First-principles data

SevenNet-l3i5 (machine-learned potential) predicts that Pt5SSe5Te4 (space group P3m1, trigonal) (remark: doubtful: it includes the strain energy of another functional's geometry) has a ΔEf of -0.33 eV per atom.
In the lab, unstrained ZrTiO4 (zirconium titanate, Zr/Ti disordered, Pbcn) shows a highest zone-centre phonon of 790 cm⁻¹ (powder, Raman spectroscopy). PET-OMAD-S (machine-learned potential) predicts that zirconium titanate (space group Cmmm, orthorhombic) (-0.8% biaxial strain in the (100) plane) (remark: without LO-TO splitting) has an ω_max(Γ) of 786 cm⁻¹.
GGA-PBE gives Hf2Ti2VSi3 (space group Pm, monoclinic) (+1.5% biaxial strain in the (010) plane, other dimensions held) a mean NN distance of 2.569 Å, a shortest Hf nearest-neighbour distance of 2.702 Å and a distance from hafnium to the furthest atom in its first coordination sphere of 2.944 Å.
Experimentally, unstrained Se (P3221) has a smallest direct gap of 1.95 eV (at an unstated temperature). r²SCAN+D3(BJ) predicts that gray selenium (+2% uniaxial strain along [11-20]) has a theoretical minimum direct band gap of 1.315 eV.
MS2 gives InScN2 (space group P3m1, trigonal) a theoretical bandgap of 0.84 eV.
GGA-PBEsol gives ScAlN2 (space group R-3m, rhombohedral) (-0.5% biaxial strain in the (10-10) plane) (remark: doubtful) an average electron effective mass of 0.35 mₑ.
CHGNet 0.3.0 (machine-learned potential) gives InCoF4 (space group P-43m, cubic) (remark: without LO-TO splitting) an ω_max(Γ) of 365 cm⁻¹.
GGA-PBE gives rutile GeO2 (space group P42/mnm) (-0.8% uniaxial strain along [100]) an average electron effective mass of 0.21 mₑ.
GGA-PBEsol gives Hf2Zr3Ti3Si8 (space group Pmm2, orthorhombic) (at 9 GPa) an electronic DOS in a window of about ±0.4 eV centered on the Fermi energy of 0.517 states/eV per atom.
GGA-PBEsol predicts that LiSbTe2 (space group C2) has a ρ of 5.758 g cm⁻³, a mean NN distance of 2.954 Å, a lattice parameter a of 14.19 Å, a lattice parameter b of 8.546 Å, a unit-cell parameter c of 10.16 Å and a cell angle beta (conventional cell) of 134.0 °.
GGA-PBE gives Ruddlesden–Popper Li2SrTa2O7 (space group I4/mmm, tetragonal) (+2.4% biaxial strain in the (001) plane, other dimensions held) a lowest zone-center optical phonon frequency (negative if imaginary) of -104.9 cm⁻¹.
CHGNet 0.3.0 (machine-learned potential) gives CaMg9Co2 (space group P6/mmm, hexagonal) (-0.8% uniaxial strain along [1-100]) an E_strain of 0.147 meV atom⁻¹ and a uniaxial stress (tension positive) of -0.264 GPa.
GGA-PBEsol predicts that BiRuO3 (space group R3m, rhombohedral) has a cell volume per atom of 12.5 Å3/atom.
GGA-PBE predicts that a sheet of Ta4WS10 has an electronic DOS in a window of about ±0.2 eV centered on the Fermi energy of 0.513 states/eV per atom.
HSE06@PBE predicts that a freestanding sheet of molybdenum diselenide (on the lattice of MoS2) has an E_vac − E_CBM of 3.43 eV.
GGA-PBEsol gives InGaO3 (space group Cm, monoclinic) (+3% uniaxial strain along [010]) an average electron effective mass of 0.17 mₑ.